DFT results

AgZnScSe3 (space group R3m)
functional: r2SCAN
mass per unit volume: 5.17 g/cm^3
decomposition energy (negative if stable): 30 meV atom⁻¹
cohesive energy E<sub>c</sub>: 3.77 eV atom⁻¹

Hf<sub>2</sub>PTe (space group P6<sub>3</sub>/mmc, No. 194)
functional: r2SCAN
calculated E<sub>gap</sub>: 0.00 eV

CaMg<sub>4</sub>Sb<sub>2</sub>Te<sub>2</sub> (space group R-3m, No. 166)
functional: rev-vdW-DF2
volume: 27.6 Å^3/atom

CrB-type NbB
functional: linear response in PBEsol
total EPC strength: 0.23

DyWN<sub>2</sub> (space group C2/m, No. 12)
functional: PBEsol, quasi-harmonic to first order
average linear thermal expansion coefficient at 300 K (PBEsol): 5.8 ×10⁻⁶ K⁻¹
PBEsol mean coefficient of linear thermal expansion (CLTE) between 300 and 1000 K: 7.0 ×10⁻⁶ K⁻¹
average Grüneisen parameter at 300 K (PBEsol): 1.62

CsNi<sub>2</sub>As<sub>2</sub> (space group I4/mmm, No. 139)
functional: r2SCAN+rVV10
enthalpy of formation: -0.46 eV atom⁻¹

K2NaInAs2 (space group Ibam)
functional: r2SCAN+rVV10
volume: 28.7 Å^3/atom
measured: volume 29.26 Å³/atom (diffraction)

Li<sub>2</sub>BaGeS<sub>4</sub> (space group I-42m, No. 121)
functional: r2SCAN
inverse absorption coefficient α⁻¹ at 30.4 nm from time-dependent density functional theory: 123.9 nm
inverse absorption coefficient α⁻¹ at 58.4 nm from time-dependent density functional theory: 13.4 nm
30.4 nm reflectivity calculated with time-dependent DFT: 0.25 %
58.4 nm reflectivity calculated with time-dependent DFT: 8.8 %
α⁻¹(30.4 nm)/α⁻¹(58.4 nm): 9.2